compound & symmetry & case & measured & functional & result \\
\hline
CuLu2Te4Tl & No. 160 & - & - & r²SCAN & electronic permittivity 9.81 \\
LaSiTc & No. 129 & - & - & r²SCAN & energy of formation -0.6 eV/atom \\
AsCu4K & No. 63 & - & - & r²SCAN+rVV10 & net moment 0.0 μB/atom \\
tau-zirconium bis(monohydrogen orthophosphate) & - & - & - & r²SCAN & static permittivity 7 \\
Rb2CaCl4 & I4/mmm & - & - & the Bethe-Salpeter equation (on r²SCAN's bands) & binding energy of the lowest singlet exciton by the Bethe-Salpeter equation 1.234 eV; height of the first bright exciton above the lowest singlet 0.000 meV; separation of the lowest singlet from the first that isn't dark 0.000 meV; total oscillator strength of the first bright exciton 4.49 per nm³; best-polarised oscillator strength of the first bright exciton 6.7 per nm³; height of the lowest singlet exciton above the lowest triplet 185.6 meV \\
InOI & Pmmn & - & - & r²SCAN+rVV10 & net moment 0.0 μB/atom \\
2H-molybdenum(IV) selenide & - & - & MoSe2 (P63/mmc): hole mass 0.6 m_e (monolayer, 80 K, micro-ARPES) & r²SCAN+D4 & holes' least distance to the next band, among the states near their edge 0.29 eV; hole mass in the lightest direction 0.78 mₑ; hole mass in the heaviest direction 1.21 mₑ; holes' distance to the next band at their edge 0.96 eV; mean electron mass within the layers 0.62 mₑ \\
K2LiNbO4 & No. 38 & - & - & r²SCAN & volume 15 Å³/atom \\
CaF8Pb2Ra & No. 119 & - & - & r²SCAN & volume 17 Å³/atom \\
MoTc3Zr2 & No. 166 & - & - & r²SCAN & logarithmic mean energy of the phonons that couple in r2SCAN 14.7 meV; London penetration depth without defects in r2SCAN 58 nm; coherence length without defects in r2SCAN 34 nm; spread of the superconducting gap over the Fermi surface in r2SCAN 39 %; product of λ and the phonons' mean square energy in r2SCAN 272 meV²; depairing current density without defects 89 MA/cm² \\
GaH6KSr & No. 216 & - & - & HSE & theoretical band gap 2.7 eV \\
NaScF4 & P4/nbm & - & - & HSE & theoretical least direct gap 8.54 eV \\
costibite cobalt sulfoantimonide & - & - & - & r²SCAN & net moment 0.0 μB/atom \\
BaICl & Pnma & - & - & the Wannier-Mott model (on r²SCAN's masses and permittivity) & radius of the exciton by the Wannier-Mott model 5.8 Å; binding energy of the exciton by the Wannier-Mott model 0.335 eV \\
Ca3Sn4Te7 & No. 166 & spin-restricted & - & r²SCAN+rVV10 & density 5.47 g/cm³; cohesive energy 3.66 eV/atom \\
B2O6RbV & No. 9 & - & - & r²SCAN & energy of formation -2.5 eV/atom \\